Formula  Space group  observed  Theory  Result
BaScSb  P4/nmm, tetragonal  -  DFT-r2SCAN  calculated density 5.06 g/cm³; ΔE vs. competing phases 65 meV per atom; atomization energy per atom 3.83 eV per atom; N(EF) 0.57 per eV per atom
ScHfNi  Fmmm, orthorhombic  -  DFT-PBE  ΔEf -0.29 eV per atom
CaCu4P2  P42/mnm, tetragonal  -  DFT-HSE06  calculated electronic band gap 0.00 eV
TaSiCl8  P-1, triclinic  -  r2SCAN+rVV10  ΔEf -1.55 eV per atom
LaGeSb  Cmcm, orthorhombic  -  DFT-r2SCAN  cell volume per atom 27.4 Å³/atom
Rb2AgCuBr6  I4/mmm, tetragonal  -  r2SCAN+rVV10  ΔEf -1.06 eV per atom
Ba2NdBiO6  C2/m, monoclinic  -  DFT-PBE  ΔEf -2.34 eV per atom
LaPd2Ga2  P4/nmm, tetragonal  -  DFT-r2SCAN  ΔEf -0.87 eV per atom
EuIr2As2  I4/mmm, tetragonal  -  DFT-PBE  maximum local magnetic moment 6.83 Bohr magnetons; net magnetization 0.00 T; magnitude of the spin polarization at the Fermi level 0.0 %; energy change from FM to the most stable non-FM ordering -24 meV per magnetic atom
cobalt(II) fluoride  P-3m1, trigonal  -  r2SCAN+rVV10  calculated electronic band gap 1.83 eV
Rb2HfS3  P63/mcm  -  r2SCAN+rVV10  cell volume per atom 27.7 Å³/atom
BiHgS2Br  C2/m, monoclinic  -  DFT-r2SCAN  calculated density 6.99 g/cm³; ΔE vs. competing phases 36 meV per atom; atomization energy per atom 2.44 eV per atom
LiCoGe  P-3m1, trigonal  -  DFT-r2SCAN  ΔEf -0.13 eV per atom
YPtGe  P-6m2, hexagonal  -  a learned potential, which relaxed it where DFT didn't  equilibrium volume predicted by a machine-learned interatomic potential 19.29 Å³/atom; ML-potential formation energy at its own relaxed geometry -1.156 eV per atom; energy above hull (E_hull) from relaxation with only a machine learning interatomic potential 49 meV per atom
AuScF6  Cmcm, orthorhombic  -  r2SCAN+rVV10  compression modulus 45 GPa
KGaCl4  I-4  -  r2SCAN+rVV10  calculated density 2.55 g/cm³; ΔE vs. competing phases 20 meV per atom; atomization energy per atom 3.30 eV per atom
TlSb2O3Br  R3m, rhombohedral  -  the learned potential PET-MAD, at its own relaxed structure and not DFT's  equilibrium volume predicted by a machine-learned interatomic potential 24.63 Å³/atom; ML-potential energy of formation for structures optimised with the same potential -1.232 eV per atom; ΔE_MLIP vs. competing phases (all phases MLIP-relaxed) 40 meV per atom
C2H4O2SeS  Pc, monoclinic  -  r2SCAN+rVV10  ΔEf -0.32 eV per atom
Zr2CO2  P-3m1, trigonal  -  r2SCAN+rVV10  calculated density 6.30 g/cm³; ΔE vs. competing phases 136 meV per atom; atomization energy per atom 7.63 eV per atom
Li4Fe5MoO10  C2, monoclinic  -  r2SCAN+U  maximum local magnetic moment 3.99 Bohr magnetons; net magnetization 0.73 T; energy change from FM to the most stable non-FM ordering -67 meV per magnetic atom
NdNi2Si2  I4/mmm, tetragonal  volume = 15.58 Å³/atom (diffraction)  DFT-PBE  cell volume per atom 15.8 Å³/atom
Pa4U  C2/m, monoclinic  -  DFT-r2SCAN  calculated electronic band gap 0.00 eV
antifluorite magnesium germanide  Fm-3m, cubic  smallest direct gap = 1.6 eV (fluorite, Γ15 to Γ1 transition, from optical spectra)  DFT-r2SCAN  calculated min. direct gap 1.67 eV
CsRbPb2I6  Fm-3m, cubic  -  DFT-HSE06  calculated min. direct gap 1.76 eV